Calculated properties

crystal	space group	case	functional	remark	result	experiment
trigonal MoFeNi	No. 156	-	DFT (PBEsol)	-	density of states within about 0.2 eV of the Fermi energy 1.186 states/eV per atom; ⟨v_F⟩ 3.061 10⁵ m/s; maximum site-projected spin moment 2.269 μ_B; orientationally averaged unscreened plasma frequency 6.105 eV; Drude plasma frequency for light polarized in the basal plane 6.907 eV; ω_p ∥ c 4.049 eV	-
trigonal InGaAlSb3	No. 156	-	DFT (PBE)	doubtful	Hill-averaged shear modulus G_H 23.74 GPa; Young's modulus E in the Hill approximation 60.17 GPa; second-order elastic constant C11 76.36 GPa; second-order elastic constant C12 29.59 GPa; second-order elastic constant C13 22.00 GPa; second-order elastic constant C33 87.71 GPa	-
trigonal TiGeSi2O8	No. 156	at a pressure of 5 GPa	r2SCAN meta-GGA	-	calculated smallest direct gap 5.216 eV	-
monoclinic SnHfS2Te2	No. 6	-	optB88-vdW	-	calculated energy band gap 0.00 eV	-
cubic Li2AuGe	No. 216	-	r2SCAN meta-GGA	-	average volume per atom 14.8 Å^3/atom	volume = 14.68 Å³/atom (diffraction)
rhombohedral ScInN2	No. 166	+1.5% strain applied along the [0001] axis	DFT (PBEsol)	-	reciprocal of the direction-averaged inverse hole effective mass 0.417 m_e; energy relative to the unstrained structure 2.659 meV atom⁻¹; uniaxial stress (+ tensile, − compressive) 4.734 GPa	-
monoclinic HfTi7Si8	No. 6	+1% strain applied along the [010] axis	DFT (PBEsol)	-	density of states within about 0.4 eV of the Fermi energy 0.387 states/eV per atom; energy relative to the unstrained structure 0.869 meV atom⁻¹; uniaxial stress (+ tensile, − compressive) 2.091 GPa	-
monoclinic indium monoselenide	No. 12	-	SevenNet-0+D3(BJ) (machine-learned potential)	doubtful: it relaxed to a cell whose proportions differ from the given one's by over 8%	average volume per atom 25.5 Å^3/atom	-
Sn2Ge5Si5	P3m1	+3% uniaxial strain along [11-20]	MACE-MPA-0 (machine-learned potential)	-	average volume per atom 24.2 Å^3/atom	-
parkerite-type Pd3Bi2Se2	-	+3% biaxial strain parallel to (010)	DFT (PBEsol)	-	maximum first-shell bond length around bismuth 3.085 Å; (010) out-of-plane strain -2.651 %	-
monoclinic HfTiO4 (hafnium titanate)	No. 8	-	DFT (PBEsol)	-	lowest q = 0 optical phonon frequency ν_opt (minus sign if imaginary) 48.43 1/cm; mean clamped-ion dielectric constant 4.900; direction-averaged n(0) 2.213	HfTiO4 (orthorhombic, Pbcn): refractive index = 2.08 (film, at 550 nm, as deposited, XPS Hf:Ti 0.48:0.52)
tetragonal Mn3Cu3ZnAl5	No. 99	-	DFT (PBEsol)	-	ΔE_f -0.21 eV per atom	-